First-principles data

TaNbAsSb (space group Pc) / PET-OMat-S (machine-learned potential) / V/N 19.7 Å³ per atom
Bi₂O₂Te (bismuth oxytelluride) (space group No. 166) / PBE+D3(BJ) / ΔEf -0.69 eV per atom
BiSn₅Cu₃Au₃ (space group No. 156), +2.4% biaxial strain in the (0001) plane / PET-OMAD-S (machine-learned potential) / V/N 21.4 Å³ per atom
Zr₂TaBa₃O₉ (space group No. 123) / SevenNet-0 (machine-learned potential) / compression modulus 155 GPa
Ti₂CN (space group No. 123), on the lattice of Zr2CN / AM05 / calculated VBM–CBM gap 0.00 eV
MnCoP (space group Pnma), -1.5% biaxial strain in the (100) plane / GGA-PBEsol / mean density of states in a window of roughly ±0.4 eV centred on EF 0.518 states/eV per atom / spin polarization near EF -10.88 % / highest spin moment of any atom 2.462 μB / E_strain 6.674 meV per atom / average in-plane normal stress (+ tensile, − compressive) -6.752 GPa
TiZrBa₂O₆ (space group No. 123), -1.5% biaxial strain in the (110) plane / SevenNet-0+D3(BJ) (machine-learned potential) / V/N 13.7 Å³ per atom
Ni₂V (space group No. 139), on the lattice of TaNi2 / GGA-PBE (remark: without LO-TO splitting) / highest optical phonon frequency at Γ 218 cm^-1
ReO3-type tungsten(VI) oxide, -2% biaxial strain in the (110) plane / GGA-PBE / V/N 13.7 Å³ per atom [observed: unstrained WO3 (P21/c): volume = 13.24 Å³/atom (diffraction)]
Ta₂LiAgO₆ (space group No. 65), at 2 GPa / GGA-PBE / me* 0.42 m_0
Ni₂Na₂F₇ (space group No. 74) / PBE+U / ΔEf -2.47 eV per atom
CsCl-type AgMg / GGA-PBEsol (remark: without LO-TO splitting) / highest optical phonon frequency at Γ 210 cm^-1
MoSnO4 (space group Cmmm), +2.4% shear strain between [010] and [100] / GGA-PBEsol / magnetization M 0.00 μB per atom
natroxalate (NaCO₂), +1% uniaxial strain along [010] / GLLB-SC (remark: doubtful: the differences between the cells may be largely numerical noise or rounding) / me* 3.71 m_0
TiNbSi₂ (space group No. 65) / LDA / V/N 14.7 Å³ per atom
ErSi₂ (erbium disilicide) (space group No. 191) / GGA-PBEsol / spin polarization near EF -84.33 % / highest spin moment of any atom 2.405 μB